Calculated properties

- intermetallic Mo2PtNi (Pmm2, No. 25): r2SCAN meta-GGA (remark: without LO-TO splitting) highest optical phonon frequency at Γ 238 cm-1
- Ta2O5 (tantalum oxide) (Cmmm, No. 65), +1.2% (100) biaxial strain: HSE06 hybrid DFT atomic volume 13.9 Å3/atom [observed: unstrained Ta2O5 (Pmmm): volume 12.73 Å³/atom (diffraction)]
- intermetallic MgRhZn (Amm2, No. 38), +1% (100) biaxial strain: r2SCAN meta-GGA lattice parameter along the a axis 4.238 Å, lattice parameter b 3.125 Å, c-axis length 13.38 Å, calculated density 7.217 g/cc, avg. NN distance rNN 2.662 Å, distance from zinc to the closest atom in its first coordination shell 2.654 Å
- CsNaOsO4 (cesium sodium osmium oxide) (I-4, No. 82), -1.5% (100) biaxial strain: r2SCAN meta-GGA (remark: without LO-TO splitting) highest optical phonon frequency at Γ 900 cm-1
- CaClI (C2/m), -1.5% uniaxial strain along [001]: rVV10 (remark: without LO-TO splitting) highest optical phonon frequency at Γ 240 cm-1
- intermetallic MnRhPtGa (F-43m, No. 216), lattice parameters set to MnRhPtAl values: r2SCAN meta-GGA computed band-gap energy 0.00 eV
- intermetallic AuAg (R-3m, No. 166): DFT (PBEsol) atomic volume 16.8 Å3/atom
- ordered Cs0.75K0.25H (Cmmm, No. 65): HSEsol computed band-gap energy 2.84 eV
- AsNS2F6 (C2/m, No. 12), pressurized to 0.5 GPa: r2SCAN+rVV10 atomic volume 14.8 Å3/atom
- Al4NP2As (Pm): TPSS (remark: doubtful: it includes the strain energy of another functional's geometry) formation energy per atom -0.63 eV atom⁻¹
- Ba2GeI6 (R-3m, No. 166): HSE06+D3(BJ) minimum optical phonon frequency ω_min at the Γ point (imaginary modes negative) -65.50 cm-1
- ordered In0.5Ga0.5Sb (P-4m2, No. 115), +5.4% shear, axes [110] and [001]: PET-MAD-S 1.6 (machine-learned potential) minimum optical phonon frequency ω_min at the Γ point (imaginary modes negative) 38.09 cm-1